{"compound": "Ga₄NP₂As", "space_group": "Amm2", "system": "8 GPa", "method": "PBE", "near-Fermi-level density of states (DOS, window half-width ≈ 0.2 eV) [states/eV per atom]": 0.082}
{"compound": "elemental gallium-I", "system": "+1% (100) biaxial strain", "method": "PBEsol", "remark": "doubtful: the k-mesh, or the interpolation on it, may be too coarse; without LO-TO splitting", "maximum zone-center phonon frequency (no LO-TO splitting) [cm⁻¹]": 239, "experiment": "unstrained Ga (Cmce): highest zone-centre phonon 246 cm⁻¹ (Raman scattering)"}
{"compound": "Cd₂Zn₃MgO₆", "space_group": "Cm", "system": "+2% (100) biaxial strain", "method": "PBE", "m_h* (harmonic average over directions) [m0]": 0.408, "energy difference ΔE with respect to the unstrained lattice [meV per atom]": 4.405, "⟨σ_∥⟩ (tension positive) [GPa]": 2.670}
{"compound": "ScBaO₂I", "space_group": "Cmcm", "method": "PBEsol", "m_h* (harmonic average over directions) [m0]": 0.691}
{"compound": "FeSi-type RuSi", "space_group": "P213", "method": "SevenNet-0 (machine-learned potential)", "volume per atom [Å³ per atom]": 13.0}
{"compound": "dialuminum trisulfide", "space_group": "R-3c", "system": "+3% (0001) biaxial strain", "method": "PBE", "unit-cell parameter a [Å]": 6.256, "unit-cell edge length c [Å]": 16.18, "calculated density [g/cm3]": 2.728, "mean nearest-neighbour distance [Å]": 2.438, "min. Al–1NN distance [Å]": 2.438, "largest Al–ligand distance in the first coordination shell [Å]": 2.492, "experiment": "unstrained Al2S3 (γ, R-3c): density 2.36 g/cm³"}
{"compound": "PVS₂Se₂", "space_group": "P3m1", "method": "PBE+D3(BJ)", "calculated density [g/cm3]": 4.577, "mean nearest-neighbour distance [Å]": 2.415, "unit-cell parameter a [Å]": 3.199, "unit-cell edge length c [Å]": 12.45, "⟨d⟩ from the P site to its 6 NNs [Å]": 2.480}
{"compound": "zirconium(III) nitride", "space_group": "Fm-3m", "system": "9 GPa", "method": "PET-OMAD-S (machine-learned potential)", "volume per atom [Å³ per atom]": 11.4, "experiment": "ZrN (Fm-3m) at ambient pressure: volume 11.99 Å³/atom (diffraction)"}